First-principles data

ordered Ca2NCl0.5I0.5 (R-3m, #166), (11-20) in-plane biaxial strain of +1.2%
functional: DFT (PBEsol)
theoretical E_g: 2.09 eV

InGa4AsN3Sb (Cm, #8)
functional: SCAN+rVV10
theoretical E_g: 0.00 eV

ordered Hg0.4Mg0.6S (R3m, #160)
functional: HSEsol
theoretical E_g: 1.84 eV

La3Zn2Ga (P4/mmm, #123)
functional: HSE06 hybrid DFT
theoretical E_g: 0.00 eV

Ca4Pt2FeNiN2 (I4/mmm, #139), (001) in-plane biaxial strain of +1.6%
functional: DFT (PBEsol)
theoretical E_g: 0.00 eV

NbZnI4 (C2/m, #12), same cell size and shape as NbCdI4
functional: HSE06+D3(BJ)
theoretical E_g: 0.00 eV

Al2ZrO5 (Cmcm, #63)
functional: evGW0@r2SCAN
theoretical E_g: 7.47 eV

CaIn2SnO6 (R3, #146), at 3 GPa
functional: HSE06 hybrid DFT
theoretical E_g: 3.52 eV

HgBiOSe (C2, #5)
functional: B1WC
theoretical E_g: 1.69 eV

chalcopyrite cadmium tin phosphide (I-42d, #122), +4.5% [110]/[001] shear strain
functional: TASK
theoretical E_g: 1.24 eV
observed: unstrained CdSnP2 (chalcopyrite, I-42d): band gap 1.17 eV (direct, lowest interband transition A)

Sc6TaO12 (R-3, #148)
functional: TM
theoretical E_g: 0.00 eV

ordered GaP0.2As0.2Sb0.6 (Imm2, #44)
functional: r2SCAN meta-GGA
theoretical E_g: 0.50 eV

Li2Ca2Br3Cl3 (P1)
functional: DD-PBE0
theoretical E_g: 7.56 eV

Be2Zn3S4Se (I-4m2)
functional: GW (G₀W₀@r2SCAN)
theoretical E_g: 4.21 eV

Sn2Ge3C (Imm2, #44)
functional: MS-PBEl
theoretical E_g: 0.00 eV

ordered In0.25Al0.75P0.5As0.5 (Cm, #8)
functional: SCAN+rVV10
theoretical E_g: 1.75 eV

ordered In0.6Al0.4P0.4Sb0.6 (R3m, #160), (0001) in-plane biaxial strain of +3%
functional: r2SCAN meta-GGA
remark: doubtful: the gap is so narrow that the bands may be crossed or inverted
theoretical E_g: 0.04 eV

ordered Zn0.75Hg0.25S0.75Te0.25 (Pmm2, #25), same cell size and shape as Cd3HgS3Te
functional: DFT (PBEsol)
theoretical E_g: 0.00 eV

Pb3PO4F3 (P1, #1)
functional: HSE06 hybrid DFT
theoretical E_g: 5.08 eV

ScHfSnN (P-3m1, #164)
functional: HSE06 hybrid DFT
theoretical E_g: 0.00 eV

Ca2MgO3 (Immm, #71)
functional: CAM-B3LYP
theoretical E_g: 9.11 eV

ordered In0.4Ga0.6Sb (I-4m2, #119)
functional: HISS+SOC
theoretical E_g: 0.45 eV
observed: In0.4Ga0.6Sb (alloy, F-43m): band gap 0.4 eV (polycrystal, 300 K, electrical and optical)

NbV2CN2 (Amm2, #38)
functional: HISS+SOC
theoretical E_g: 0.00 eV

ordered Cd0.5Mg0.5S0.75Se0.25 (Pmm2, #25)
functional: GW (G₀W₀@r2SCAN)
theoretical E_g: 3.19 eV

CuPt-ordered In0.5Al0.5P (R3m, #160), (0001) in-plane biaxial strain of -2%
functional: DSH
theoretical E_g: 1.90 eV
observed: In0.5Al0.5P (alloy, F-43m): smallest direct gap 2.61 eV (film, 6e+17 carriers per cm³, p-type cladding layer in laser structure, photoreflectance)

K5AuO2Se (P4/mmm)
functional: BLYP
theoretical E_g: 1.65 eV

LiPbIrH6 (F-43m, #216)
functional: TASK
theoretical E_g: 2.90 eV

CdZn4S4Te (R3m)
functional: HSE06 hybrid DFT
theoretical E_g: 1.10 eV

half-Heusler ScPdSb
functional: mTASK
theoretical E_g: 0.47 eV
observed: band gap 0.23 eV

ordered In0.5Ga0.5P0.25As0.75 (P3m1, #156), uniaxial strain ε = +3.6% along [0001]
functional: vdW-DF2
theoretical E_g: 0.00 eV

ordered In0.25Al0.75P0.75As0.25 (Pmm2, #25), (001) in-plane biaxial strain of +1.5%
functional: HSE06 hybrid DFT
theoretical E_g: 2.21 eV

ordered WVSi1.5Ge0.5 (Pm, #6)
functional: HSE06 hybrid DFT
theoretical E_g: 0.00 eV